First-principles data

Co6Ni3Cu [Amm2], (110) surface, 7.6 Å film
functional: r2SCAN
magnetic moment per atom: 1.40 Bohr magnetons per atom

FeCoNi, (001)-cut slab, ~11 Å thick, indexed on the ordered crystal's axes, outermost Fe replaced by Al
functional: r2SCAN
magnetic moment per atom: 1.34 Bohr magnetons per atom

Eu [P6_3/mmc, no. 194]
functional: PBEsol+SOC
magnetic moment per atom: 7.46 Bohr magnetons per atom

Fe4PtNi, (110)-cut slab, ~8 Å thick, indexed on the ordered crystal's axes, outermost Fe replaced by Co
functional: r2SCAN
magnetic moment per atom: 1.81 Bohr magnetons per atom

Mn4Fe7RhSi4 [P-43m]
functional: PBEsol
magnetic moment per atom: 0.81 Bohr magnetons per atom

MnCoGe [Pnma, no. 62]
functional: HSE06
magnetic moment per atom: 1.34 Bohr magnetons per atom
experiment: saturation moment per atom 1.387 μB (polycrystal, 5 K, SQUID magnetometry)

TiAgIn [C2/m], (100) surface, 7.1 Å film
functional: PBEsol
magnetic moment per atom: 0.25 Bohr magnetons per atom

Co2PdNi [P-6m2]
functional: rMS-RPBEl
magnetic moment per atom: 1.19 Bohr magnetons per atom